| crystal | symmetry | system | experimental value | functional | remark | result |
|---|---|---|---|---|---|---|
| Na2MnSe2 | Ibam | transition: Néel | - | PBE+U linear response | - | paramagnetic Curie temperature θ<sub>p</sub> from linear-response theory -652 K; width of the magnon spectrum calculated by linear response 66 meV; magnon velocity v<sub>m</sub> calculated by the linear-response method 29.9 km s⁻¹ |
| Sr<sub>2</sub>MnTiO<sub>6</sub> | Fm-3m, #225 | double counting: following, kelvin: 600 | - | PBEsol+DMFT at 600 K | - | proportion of states on the magnetic ions at that gap's poorer edge 58 % |
| zircon-type TbCrO<sub>4</sub> | - | - | - | PBE | 4f moments left out | magnetic moment per atom 0.17 μ_B/atom |
| RbBF<sub>4</sub> | I-4, #82 | - | - | PBEsol, harmonic | - | lowest Γ-point optical phonon frequency (PBEsol, negative if imaginary) 49 cm^-1; ω<sub>max</sub>(Γ) (PBEsol, no NAC) 1036 cm^-1; lowest phonon frequency at cell-doubling q-points (PBEsol, negative if imaginary) -21 cm^-1; largest imaginary phonon frequency from PBEsol (shown as negative, 0 if none) -21 cm^-1; ω<sub>max</sub> (PBEsol phonons) 1121 cm^-1 |
| BaYAgTe<sub>3</sub> | Cmcm, #63 | - | - | r2SCAN+rVV10 | - | ΔH<sub>f</sub> -1.49 eV per atom |
| BaSi2S5 | P-421c | - | - | r2SCAN | - | crystal density 2.31 g cm⁻³; energy above the lowest-energy combination of other phases 80 meV per atom; cohesive energy (E<sub>coh</sub>) 4.47 eV per atom |
| CaMn<sub>2</sub>N<sub>2</sub> | Immm, #71 | - | - | r2SCAN | - | calculated minimum direct band gap 0.57 eV |
| Ba<sub>2</sub>InTaO<sub>6</sub> | Fm-3m, #225 | - | - | r2SCANh | - | calculated minimum direct band gap 5.74 eV; crystal density 7.78 g cm⁻³; energy above the lowest-energy combination of other phases -75 meV per atom |
| AgVO<sub>3</sub> | R-3, #148 | - | AgVO3 (C2/c): highest zone-centre phonon = 930 cm⁻¹ (powder, ATR-FTIR) | r2SCAN+U, harmonic | - | lowest q = 0 optical phonon wavenumber at the r2SCAN+U level (negative for an unstable mode) 95 cm^-1; highest zone-centre mode frequency from r²SCAN+U, neglecting LO–TO splitting 796 cm^-1; r2SCAN+U frequency of the lowest cell-doubling zone-boundary phonon (imaginary modes listed as negative) 47 cm^-1; lowest phonon frequency ω<sub>min</sub> in r2SCAN+U (negative if imaginary, otherwise set to 0) 0 cm^-1; highest r2SCAN+U phonon frequency 808 cm^-1; average phonon frequency (r2SCAN+U) 340 cm^-1 |
| double perovskite Sr<sub>2</sub>YSbO<sub>6</sub> | - | - | - | G0W0 with spin-orbit coupling | - | calculated band-gap energy 6.50 eV |
| BaAl<sub>2</sub>Si<sub>2</sub> | P-3m1, #164 | - | - | r2SCAN | - | shear modulus μ 39 GPa; Young's modulus 96 GPa |
| RbNiWCl<sub>6</sub> | Pmc2<sub>1</sub>, #26 | - | - | r2SCAN+U+rVV10 | - | magnetic moment per atom 0.00 μ_B/atom |
| Ca<sub>3</sub>UO<sub>6</sub> | P2<sub>1</sub>/c, #14 | - | Ca3UO6 (P21): volume = 14.16 Å³/atom (diffraction) | r2SCAN+U | - | volume 14.1 Å³ per atom |
| Hf<sub>4</sub>ReCu<sub>3</sub> | I4<sub>1</sub>/amd, #141 | - | - | PBE | - | magnetic moment per atom 0.00 μ_B/atom |
| Mn4SbTe3 | P-43m | - | - | r2SCAN | - | crystal density 4.83 g cm⁻³; cohesive energy (E<sub>coh</sub>) 3.16 eV per atom; total density of states (TDOS) at E<sub>F</sub> 0.571 per eV per atom |
| TlFeBr<sub>3</sub> | Pnma, #62 | - | - | r2SCAN+rVV10 | - | crystal density 6.11 g cm⁻³; energy above the lowest-energy combination of other phases -23 meV per atom; cohesive energy (E<sub>coh</sub>) 3.17 eV per atom |